## ZnY2Pd3 in P4/mmm, +1% biaxial strain in the (001) plane
PET-OMat-S (machine-learned potential) results
mean atomic volume: 19.5 Å³ per atom

## Ag3Rh3Ir6Al4 in Cm, at 6 GPa
GGA-PBEsol results
density of states N(E) averaged over approximately E_F ± 0.4 eV: 0.837 states/eV per atom

## orthorhombic Al₄InP₂Sb₃ in Imm2, +1.5% uniaxial strain along [001], other dimensions held
vdW-DF2 results
ΔE vs. the undeformed cell: 1.500 meV per atom
σ (uniaxial, tension positive): 1.117 GPa

## Pd2AuAgSn4 in P-3m1
r²SCAN results
ρ_calc: 9.617 g cm⁻³
average nearest-neighbor distance: 2.763 Å
lattice parameter along the a axis: 4.183 Å
c lattice constant: 11.31 Å
⟨d⟩ from the Ag site to its 8 NNs: 2.858 Å

## Mn3PtNi2 in Pmma
rSCAN results
remark: doubtful: it includes the strain energy of another functional's geometry
formation energy: -0.39 eV/atom

## tetragonal TiPt₇ in I4/mmm, +0.5% biaxial strain in the (001) plane
r²SCAN results
mean atomic volume: 15.3 Å³ per atom

## CoSn4 in P4/nbm, -0.5% biaxial strain in the (001) plane
HSE results
remark: doubtful
density of states N(E) averaged over approximately E_F ± 0.2 eV: 0.233 states/eV per atom

## Nb7W in I4/mmm
PET-OMat-S (machine-learned potential) results
formation energy: 0.00 eV/atom

## orthorhombic NiGe₂ in Cmce, +2% biaxial strain in the (010) plane
MACE-MPA-0 (machine-learned potential) results
mean atomic volume: 15.8 Å³ per atom

## monoclinic PbN₃I in P2₁/m
r²SCAN results
mean atomic volume: 20.8 Å³ per atom

## 3R-MoSe₂, +2% uniaxial strain along [0001]
LDA (VWN) results
calculated band-gap energy: 0.99 eV
experiment: MoSe2 (3-layer polytype, R3m): optical gap = 1.51 eV (nanostructure, 2 layers, photoluminescence)

## hcp Fe, +1% uniaxial strain along [1-100]
HSEsol results
mean atomic volume: 9.4 Å³ per atom
experiment: unstrained Fe (Im-3m): volume = 11.78 Å³/atom (diffraction)

## tetragonal ZrTiGe₂O₈ in I4̄, +2.4% biaxial strain in the (001) plane, other dimensions held
mBJ results
remark: doubtful
electron effective mass: 3.90 m_e

## trigonal Ta₃Mo₂CN₄ in P3m1
HSE results
formation energy: -0.81 eV/atom

## orthorhombic MgCd₃Se₂Te₂ in Cmm2
PET-MAD-S 1.6 (machine-learned potential) results
formation energy: -0.81 eV/atom

## tetragonal HfCo₂Ga in P4₂/mmc
GGA-PBEsol results
net magnetic moment μ: 0.18 Bohr magnetons per atom
experiment: HfCo2Ga (Fm-3m): saturation moment per atom = 0.15 μB